compound & symmetry & case & method & remark & result & lab value \\
\hline
hexagonal CsC$_2$N$_3$ & P6$_3$/m, hexagonal & - & r2SCAN & - & formation energy -0.24 eV/atom & - \\
orthorhombic Sb2Se3 & Pnma & (201) surface & r²SCAN+rVV10 & - & surface energy per unit area 0.27 J/m^2 & - \\
rhombohedral Cs$_6$OBr$_4$ & R$\bar{3}$c, rhombohedral & - & r²SCAN+rVV10 & - & formation energy -1.83 eV/atom & - \\
orthorhombic Ca$_3$In$_2$O$_6$ & Pmc2$_1$, orthorhombic & Ta-on-In substitution & r²SCAN, against HSE06's band edges & - & depth ΔE of the deepest defect level from the closer of E$_c$ and E$_v$ 0.47 eV & - \\
tetragonal Ga$_3$AlN$_4$ & P$\bar{4}$m2, tetragonal & - & r2SCAN & - & magnetic moment per atom 0.00 Bohr magnetons per atom & - \\
orthorhombic Ba$_5$In$_4$Te$_4$S$_7$ & Imm2, orthorhombic & - & r2SCAN & - & V/N 32.4 Å3/atom & volume 31.43 Å³/atom (293 K, diffraction) \\
Cu16Zn7GeSi8S32 & Cm & - & r²SCANh & - & V/N 18.1 Å3/atom & - \\
tetragonal AgGaTe$_2$ & I$\bar{4}$2d, tetragonal & - & an optimally tuned hybrid (PBE-based) & - & optimally tuned short-range exact-exchange fraction 30.2 %; quadratic spread of the Wannier function used to tune the functional 3.19 Å² & - \\
tetragonal FeRh$_5$Ga$_4$ & P4/mmm, tetragonal & - & r2SCAN & - & V/N 13.5 Å3/atom & - \\
orthorhombic Ta$_2$PdS$_5$ & Cmcm, orthorhombic & - & r²SCAN+rVV10 & - & V/N 20.6 Å3/atom & - \\
hexagonal Y$_3$SiN$_2$ & P6$_3$/mmc, hexagonal & - & r²SCAN+rVV10 & - & shear modulus G 86 GPa; elastic modulus (E) 211 GPa & - \\
hexagonal Nb$_2$AlB$_6$ & P6/mmm, hexagonal & - & PBEsol & - & V/N 8.9 Å3/atom & - \\
orthorhombic ScNiB$_2$ & Pnma, orthorhombic & - & r2SCAN & - & shear modulus G 148 GPa; elastic modulus (E) 355 GPa & - \\
orthorhombic ZrNF & Pmmn, orthorhombic & - & HSE06 & - & calculated E$_g$^dir 3.12 eV; calculated band-gap energy (incl. SOC) 3.08 eV & - \\
PbSb2O6-type CaSb2O6 & P-31m & - & DD-r²SCANH with spin-orbit coupling & - & calculated bandgap energy 6.34 eV & band gap 3.6 eV (layered structure) \\
long-period superstructure ε-Cu$_3$Sn(010) surface & - & - & r2SCAN & - & surface energy per unit area 0.90 J/m^2 & - \\
tetragonal MnIr$_3$ & I4/mmm, tetragonal & - & r²SCAN, from the Fermi surface & - & directionally averaged Drude plasma energy 5.24 eV & - \\
monoclinic C$_4$S$_2$F$_{12}$ & P2$_1$/c, monoclinic & - & r²SCAN+rVV10 & - & hole polaron level above the VBM 3.45 eV; hole self-trapping energy 1.09 eV & - \\
tetragonal Al$_{12}$Pb(112) surface & I4/mmm, tetragonal & - & r2SCAN & - & surface energy per unit area 0.81 J/m^2 & - \\
cubic Ga$_7$AlP$_8$ & F$\bar{4}$3m, cubic & W-on-Ga substitution & the study of a defect in HSE06 (with r²SCAN's lattice and size correction) & - & donor ionisation energy E$_C$ − E$_D$ calculated with HSE06 1.18 eV; HSE06 defect acceptor level above the VBM 1.59 eV; HSE06 energy separation between the deepest defect level and the nearest band edge 1.09 eV & - \\
orthorhombic Hf$_3$GeN(130) surface & Cmcm, orthorhombic & - & r2SCAN & - & surface energy per unit area 1.63 J/m^2 & - \\
Cu8Ga & I4/mmm & - & r2SCAN & - & shear modulus G 53 GPa; elastic modulus (E) 143 GPa & - \\
orthorhombic Y$_4$AlSe$_2$ & Cmcm, orthorhombic & - & r2SCAN & - & shear modulus G 32 GPa; elastic modulus (E) 82 GPa & - \\
monoclinic Pr$_{15}$TmI$_{16}$O$_{80}$ & C2, monoclinic & - & r2SCAN & - & V/N 14.8 Å3/atom & - \\
orthorhombic ScCoGe & Pnma, orthorhombic & - & r2SCAN & - & shear modulus G 77 GPa; elastic modulus (E) 190 GPa & - \\
monoclinic Sn$_5$Te$_6$(10$\bar{1}$) surface & C2/m, monoclinic & slab: large & the study of adsorption in HSE06+D4 (starting from r²SCAN's structures) & - & HSE06+D4 adsorption energy of hydrogen 0.03 eV & - \\
Mg8Hg3CdS12 & P1 & (001) surface & r2SCAN & - & surface energy per unit area 0.48 J/m^2 & - \\
orthorhombic HfNb$_2$C$_2$ & Immm, orthorhombic & isolated Cl solute atom & r2SCAN & - & enthalpy of solution of Cl substituting for C 1.11 eV; ΔH$_{sol}$(Cl on C site) at saturation 3.92 eV; volume change per Cl atom substituting for C 8.1 Å³ & - \\
MnIn24As7Te24 & P1 & - & r²SCAN+rVV10 & - & magnetic moment per atom 0.00 Bohr magnetons per atom & - \\
ScTaN2 & P63/mmc & - & HSE06 & - & magnetic moment per atom 0.00 Bohr magnetons per atom & - \\
tetragonal Sr$_3$Sc$_2$O$_6$ & I4/mmm, tetragonal & - & r²SCAN+rVV10, without spin-orbit coupling, over all directions & - & CBM effective mass 1.32 mₑ & - \\
CuIn2AsTe2 & I-4m2 & temperature: 300 & Boltzmann equation in PET-MAD, on a structure that the potential relaxed and DFT didn't & without scattering by electrons & average phonon thermal conductivity at 300 K from Boltzmann transport with an ML potential 9.04 W/(m·K); phonon thermal conductivity in the direction of highest conductivity at 300 K from Boltzmann transport calculations with an ML potential 9.70 W/(m·K); min. principal κ$_L$ (300 K, BTE, MLIP) 7.74 W/(m·K); anisotropy factor κ$_{lat}$(max)/κ$_{lat}$(min) at T = 300 K from the BTE with MLIP force constants 1.25; average lattice thermal conductivity without isotope scattering at 300 K from the Boltzmann transport equation with a machine-learned interatomic potential 9.14 W/(m·K); phonon thermal conductivity along a at 300 K from the BTE with MLIP force constants 9.70 W/(m·K) & - \\